First-principles data

B₄GaNa₃O₉(1 0 0) (P2₁/m), Na termination above 2 O, from the bulk band edges | hybrid DFT (HSE06) | VBM depth below vacuum 6.52 eV
MoO₆Ta₂(3 1 0) (C2/m), Mo termination above O (out of TaO), O, O, Ta (out of TaO) and O, from the bulk band edges | DFT (r2SCAN) | VBM depth below vacuum 4.83 eV
AsBePSn(0 1 0) (Cc), P termination above Be, from the bulk band edges | hybrid DFT (HSE06) | VBM depth below vacuum 5.40 eV
anatase (titania), (1 0 1) face, O termination above Ti, from the bulk band edges | DFT (r2SCAN) | VBM depth below vacuum 7.58 eV; vs lab value: ionisation energy 8.07 eV ((101) face, photoelectron spectroscopy)
As₂O₄Sr(1 0 0) (C2), 2 As termination above 2 O, from the bulk band edges | hybrid DFT (HSE06) | VBM depth below vacuum 6.62 eV
hexagonal lanthanum(III) hydroxide(10-11), half a plane of H termination above O, half a plane of H and O, from the bulk band edges | hybrid DFT (HSE06) | VBM depth below vacuum 6.14 eV
BiScO3 (C2/m), (001) surface, ending in O over Bi, from the bulk band edges | DFT (r2SCAN) | VBM depth below vacuum 5.41 eV
CrMo₂O₆V(11-20) (R3), O termination above O and O, from the bulk band edges | hybrid DFT (HSE06) | VBM depth below vacuum 5.17 eV
Hf₂N₂S(10-10) (P-3m1), half a plane of S termination above HfN, from the bulk band edges | DFT (r2SCAN) | VBM depth below vacuum 5.80 eV
F₆H₆O₂Zr(1 1 -2) (C2/c), F termination above F, H and F, from the bulk band edges | r²SCAN+rVV10 | VBM depth below vacuum 9.70 eV
Cs₃NaPt₂(CN)₈·3H₂O(0 1 0) (C2/c), Pt₂C₈N₆ termination above 2 N, from the bulk band edges | r²SCAN+rVV10 | VBM depth below vacuum 6.41 eV
Bi₂Se₅Sr₂(0001) (P-3m1), Se termination above Bi, from the bulk band edges | hybrid DFT (HSE06) | VBM depth below vacuum 6.14 eV